When BaSrZr₂O₆ (barium strontium zirconium oxide) (Cmmm, orthorhombic) is calculated with rigid-ion Morse (force field), the volume is 15 Å³/atom.
We ran PET-MAD-S 1.6 (machine-learned potential) on SrAl₂Si₂ (strontium aluminum silicide) (P3̄m1, trigonal) ((0001) biaxial strain, ε = -3%) and found that its volume is 22 Å³/atom.
We ran MACE-MPA-0 (machine-learned potential) on GeSiN₂O (Cc, monoclinic) and found that its volume is 13 Å³/atom.
We ran AM05 on L10 MgIn ((110) biaxial strain, ε = -1%) and found that its volume is 22 Å³/atom. As measured, unstrained MgIn (P4/mmm) has a volume of 23.03 Å³/atom (diffraction).
When rutile-type vanadium(II) fluoride ((001) biaxial strain, ε = +0.5%) is calculated with DFT-PBE, the volume is 13 Å³/atom. When unstrained VF2 (P42/mnm) is measured, the volume is 12.44 Å³/atom (diffraction).
When Bi2FeAlS6 (R3) is calculated with DFT-PBEsol, the volume is 21 Å³/atom.
We ran PET-MAD-S 1.6 (machine-learned potential) on Hf₃Sn₃N₈ (hafnium tin nitride) (R3̄m, rhombohedral) ((112̄0) biaxial strain, ε = +1%) and found that its volume is 13 Å³/atom.
We ran DFT (LDA) on Pb₄S₂SeTe (Pm, monoclinic) ((100) biaxial strain, ε = +1.5%) and found that its volume is 28 Å³/atom.
When HfV₂TiSi₈ (hafnium vanadium titanium silicide) (Cm, monoclinic) is calculated with MACE-MPA-0 (machine-learned potential), the volume is 14 Å³/atom.
We ran PET-OMat-S (machine-learned potential) on bismuth chromite (BiCrO₃) (R32, rhombohedral) and found that its volume is 13 Å³/atom. Experimentally, BiCrO3 (C2/c) has a volume of 11.77 Å³/atom (80 K, diffraction).
We ran DFT-PBEsol on intermetallic BaCd₄La (F4̄3m, cubic) and found that its volume is 27 Å³/atom.
When Y3Pt4 (R-3) is calculated with DFT-PBEsol, the volume is 20 Å³/atom.
When MnCoSi (manganese cobalt silicide) (F4̄3m, cubic) is calculated with MACE-MPA-0 (machine-learned potential), the volume is 14 Å³/atom. Measurements on MnCoSi (Pnma) find a volume of 12.34 Å³/atom (diffraction).
We ran PBE+D3(BJ) on In2TeSe (R3m) and found that its volume is 32 Å³/atom.
When KMnAl₁₀O₁₇ (potassium manganese aluminum oxide) (R3m, rhombohedral) is calculated with PBE+U, the volume is 11 Å³/atom.
We ran MACE-MPA-0+D3(BJ) (machine-learned potential) on Ge₂ZrSnO₆ (R3m, rhombohedral) and found that its volume is 14 Å³/atom.
We ran DFT-r2SCAN on BaSrSn₂Se₆ (barium strontium tin selenide) (Imm2, orthorhombic) and found that its volume is 29 Å³/atom.
We ran DFT-PBEsol on PbZnSe₂ (lead zinc selenide) (R3m, rhombohedral) (at a pressure of 1.5 GPa) and found that its volume is 28 Å³/atom.
We ran PBE+D3(BJ) on LiICl₂ (R3̄m, rhombohedral) (at a pressure of 1.5 GPa) and found that its volume is 28 Å³/atom.
When SbAsV₂O₈ (P1, triclinic) is calculated with PET-OMat-S (machine-learned potential), the volume is 13 Å³/atom.
We ran PBE+D3 on Sb₂Se (P4/nmm, tetragonal) and found that its volume is 27 Å³/atom.
We ran PET-MAD-S 1.6 (machine-learned potential) on cadmium silicon arsenide (CdSiAs₂) (R3m, rhombohedral) ((0001) biaxial strain, ε = +2.4%) and found that its volume is 26 Å³/atom.
We ran DFT-PBEsol on CaSrNF (R3m, rhombohedral) and found that its volume is 17 Å³/atom.
When MgCd3S4 (P3m1) is calculated with MACE-MPA-0 (machine-learned potential), the volume is 25 Å³/atom.
When ordered Sn₂.₅Ge₀.₅C₂ (R3m, rhombohedral) is calculated with rVV10, the volume is 19 Å³/atom.
We ran DFT-r2SCAN on PtPbSi (platinum lead silicide) (F4̄3m, cubic) and found that its volume is 21 Å³/atom.
We ran BLYP on Pb₃HfNb₂O₉ (lead hafnium niobium oxide) (Cmmm, orthorhombic) and found that its volume is 14 Å³/atom.
We ran DFT-r2SCAN on Nb2CGe MAX phase (P63/mmc) and found that its volume is 14 Å³/atom.
When intermetallic TiWAl₆ (P4/mmm, tetragonal) is calculated with r²SCAN+SOC, the volume is 15 Å³/atom.
We ran MACE-MPA-0 (machine-learned potential) on intermetallic CoRuAl₂ (P4/mmm, tetragonal) (-1.5% strain applied along the [001] axis) and found that its volume is 13 Å³/atom.
We ran DFT-PBEsol on Hf₃Ge₂SiN₈ (Pm, monoclinic) and found that its volume is 14 Å³/atom.
When SrSi2 (P-3m1) is calculated with DFT-r2SCAN, the volume is 24 Å³/atom. As measured, SrSi2 (P4132) has a volume of 23.26 Å³/atom (diffraction).